{"compound": "Rh7Zn", "space_group": "Fm-3m, No. 225", "method": "LDA", "remark": "doubtful: it includes the strain energy of another functional's geometry", "energy of formation [eV/atom]": -0.1}
{"compound": "ScTiGeN", "space_group": "P-3m1, No. 164", "method": "SCAN+rVV10", "energy of formation [eV/atom]": -1.4}
{"compound": "ordered In0.25Ga0.75P", "space_group": "P3m1, No. 156", "method": "r2SCAN+rVV10", "energy of formation [eV/atom]": -0.4}
{"compound": "Zr2HgAl", "space_group": "P4/mmm, No. 123", "method": "GGA-PBEsol", "energy of formation [eV/atom]": -0.4}
{"compound": "ZrV2S", "space_group": "Cmcm, No. 63", "method": "PET-OMat-S (machine-learned potential)", "energy of formation [eV/atom]": -0.7}
{"compound": "SiS2", "space_group": "C2/c", "method": "MACE-MPA-0 (machine-learned potential)", "energy of formation [eV/atom]": -0.4, "lab value": "SiS2 (Ibam): formation enthalpy -250.6 kJ/mol (298 K)"}
{"compound": "YTaN2O", "space_group": "Pmc21, No. 26", "method": "GGA-PBEsol", "energy of formation [eV/atom]": -2.1}
{"compound": "RhPt5Al4", "space_group": "P4/mmm, No. 123", "method": "GGA-PBEsol", "energy of formation [eV/atom]": -0.8}
{"compound": "YSc6InN8", "space_group": "C2/m, No. 12", "method": "PET-OMat-S+D3(BJ) (machine-learned potential)", "energy of formation [eV/atom]": -1.8}
{"compound": "ScSb", "space_group": "P4/mmm, No. 123", "method": "OFR2", "energy of formation [eV/atom]": -0.6, "lab value": "ScSb (Fm-3m): formation enthalpy -224 kJ/mol, or -1.161 eV/atom (298 K, direct synthesis calorimetry)"}
{"compound": "Sr3Bi2S4Te2", "space_group": "R-3m, No. 166", "method": "HSE06+D3(BJ)", "energy of formation [eV/atom]": -1.5}
{"compound": "BaSrCa2Se8", "space_group": "P422", "method": "r²SCAN", "energy of formation [eV/atom]": -1.5}
{"compound": "CdPb2Br6", "space_group": "R-3m, No. 166", "method": "r2SCAN+rVV10", "energy of formation [eV/atom]": -1.2}
{"compound": "Cu2CdGeSe3Te", "space_group": "Cm", "method": "r²SCAN", "energy of formation [eV/atom]": -0.4}
{"compound": "Ba2NiPtSe6", "space_group": "P-3m1", "method": "HSE", "remark": "doubtful: it includes the strain energy of another functional's geometry", "energy of formation [eV/atom]": -1.0}
{"compound": "TaCr5", "space_group": "Cmmm, No. 65", "method": "WC", "remark": "doubtful: it includes the strain energy of another functional's geometry", "energy of formation [eV/atom]": 0.1}